Simulation summary

Compound & Symmetry & System & Method & Remark & Result & experiment \\
\hline
CdCl2-type CoCl$_{2}$ & - & free-standing 2D crystal, layer count 4 & HSE06 & - & theoretical electronic band gap 4.16 eV & CoCl2 (R-3m): band gap = 3.9 eV (film, 1 layer, scanning tunnelling spectroscopy at low temperature) \\
(110) TiSnS$_{4}$ surface & Imma & d$_{slab}$ = 12.5 Å & r2SCAN & doubtful: it includes the strain energy of another functional's geometry & γ$_{surf}$ 0.34 J/m² & - \\
(11$\bar{2}$0) CaHfO$_{2}$F$_{2}$ surface & R3m & d$_{slab}$ = 7.4 Å & HSE06@PBE & - & VBM depth below vacuum 6.95 eV & - \\
(100) PbSnSTe surface & Pmmn & d$_{slab}$ = 8.7 Å & LDA & - & EA 4.02 eV & - \\
TiN & P6$_{3}$/mmc & - & PBE & doubtful: it includes the strain energy of another functional's geometry & formation energy per atom -1.63 eV per atom & TiN (fcc, Fm-3m): formation enthalpy = -338 kJ/mol, or -1.752 eV/atom \\
ordered Mo$_{0.75}$W$_{0.25}$O$_{3}$ & Im$\bar{3}$m & - & r2SCAN & doubtful & hole effective mass (harmonic mean over directions) 1.816 m₀ & - \\
(11$\bar{2}$0) TiSi$_{3}$C$_{4}$ surface & P3m1 & d$_{slab}$ = 6.3 Å & PBEsol & - & γ$_{surf}$ 2.44 J/m² & - \\
InGaPAs & Cm & - & PBE & - & unit-cell edge length a 15.33 Å; unit-cell parameter b 4.109 Å; unit-cell parameter c 7.165 Å; density 4.823 g/cm³; average nearest-neighbor distance 2.488 Å; cell angle beta (conventional cell) 117.6 ° & - \\
In4AlN5 & C2/m & - & PBE+D3(BJ) & doubtful & hole effective mass (harmonic mean over directions) 0.521 m₀ & - \\
(11$\bar{2}$0) Al$_{3}$PAsSb surface & P3m1 & d$_{slab}$ = 6.2 Å & HSE06+D3(BJ) & - & EA 4.85 eV & - \\
NiPdSi$_{2}$ & P2$_{1}$ & - & r2SCAN & - & shortest interatomic distance 2.381 Å & - \\
(001) NiSi surface & Pmmn & d$_{slab}$ = 4.7 Å & PBEsol & - & average nearest-neighbor distance 2.310 Å; z$_{max}$ − z$_{min}$ of the slab's atomic positions 3.104 Å; shortest interatomic distance 2.310 Å & - \\
cubic BaTiO3 & Pm-3m & - & LDA & - & K$_{0}$ 194 GPa & bulk modulus = 200 GPa (cubic perovskite) \\
(11$\bar{2}$0) CuPt-ordered GaP$_{0.5}$As$_{0.5}$ surface & R3m & d$_{slab}$ = 4.0 Å & WC & - & γ$_{surf}$ 0.61 J/m² & - \\
ScNbB$_{2}$ & Pmn2$_{1}$ & carbon-on-boron substitution (site 1 of 2), sublattice concentration 1/16 & PBE & - & density of states N(E) averaged over approximately E$_{F}$ ± 0.4 eV 0.538 states/eV per atom & - \\
Ni & R-3m & neutral Ni vacancy, under +1.6% of biaxial strain in the (111) plane, 27-atom cell, from the pure elements & PBE & - & formation energy E$_{f}$ 1.62 eV & Ni (Fm-3m): vacancy formation energy = 1.8 eV (positron annihilation) \\
Ba$_{2}$S$_{3}$ & I4$_{1}$md & - & WC & doubtful: it includes the strain energy of another functional's geometry & formation energy per atom -1.71 eV per atom & - \\
ordered YIn$_{0.5}$Al$_{0.5}$O$_{3}$ & R3 & - & PBE & doubtful: it includes the strain energy of another functional's geometry & formation energy per atom -2.85 eV per atom & - \\
(10$\bar{1}$0) wurtzite ZnSe surface & - & d$_{slab}$ = 7.0 Å & HSE06@PBE & - & EA 3.66 eV & ZnSe (F-43m): electron affinity = 4.09 eV (300 K) \\
YSc2Al2N5 & C2/m & - & PET-MAD-S 1.6+D3(BJ) (machine-learned potential) & - & minimum optical phonon frequency ω$_{min}$ at the Γ point (imaginary modes negative) -110.6 1/cm & - \\
ordered Ge$_{0.4}$Si$_{0.6}$ & Cm & neutral lithium interstitial, supercell size: 30 atoms, chemical potential limit: Si-rich & PET-OMat-S (machine-learned potential) & - & formation energy E$_{f}$ 0.09 eV & - \\
InCl & Cmcm & neutral H interstitial, 24-atom cell, In-rich & PBE & doubtful: it includes the strain energy of another functional's geometry & formation energy E$_{f}$ 1.63 eV & - \\
(110) TiPdSi surface & F$\bar{4}$3m & d$_{slab}$ = 10.3 Å & WC & - & VBM depth below vacuum 3.91 eV & - \\
(100) t-ZrO$_{2}$ surface & - & d$_{slab}$ = 3.6 Å & PBE & - & EA 2.50 eV & ZrO2 (phase not stated): electron affinity = 2.5 eV \\